Simulation summary

HgLi₂S₃SeSi (space group Cc); OFR2; electron effective mass: 0.20 m_e
HfZrSn2S8 (space group P2/m), +6.75% shear strain between [100] and [010]; SCAN+rVV10; energy relative to the unstrained cell: 14.33 meV/atom; shear stress: 2.850 GPa
IrMn₄Ta₅ (space group P4/mmm), +1.2% [110] uniaxial strain; PET-OMat-S (machine-learned potential); energy relative to the unstrained cell: 1.259 meV/atom; uniaxial stress, positive in tension: 2.330 GPa
AsLa₅N₄ (space group Immm); SevenNet-0 (machine-learned potential) (remark: without LO-TO splitting); highest zone-center phonon: 402 cm-1
MgHF (space group P4/nmm); SevenNet-l3i5 (machine-learned potential); volume: 9.6 Å³/atom
Ba₂InZn₇ (space group P4̄m2); PET-OMat-S (machine-learned potential) (remark: doubtful: it relaxed to a cell whose proportions differ from the given one's by over 8%); bulk modulus: 38 GPa
BaCuSnF6 (space group C2); r²SCAN; largest spin moment on one atom: 0.761 μB; median energy of the optical transitions: 9.099 eV
CuSb₃Sn₂ (space group Cm); GGA-PBEsol; density of states within about 0.4 eV of the Fermi level: 0.234 states/eV per atom
Cr4VSe8 (space group P-3m1); GGA-PBEsol; magnetic moment: 0.91 μB/atom
Co3Ni (space group R-3m), -3% biaxial strain in the (0001) plane; LDA+SOC; magnetic moment: 1.28 μB/atom
beta-SeSn, biaxially strained by +3% in the (001) plane; M06-SX; theoretical smallest direct gap: 1.019 eV [experiment: unstrained SeSn (orthorhombic layered, Pnma): smallest direct gap 1.06 eV (single crystal, 300 K, spectroscopic ellipsometry)]
PdAuSb2 (space group P-3m1), at 4 GPa; r²SCAN; volume: 21.4 Å³/atom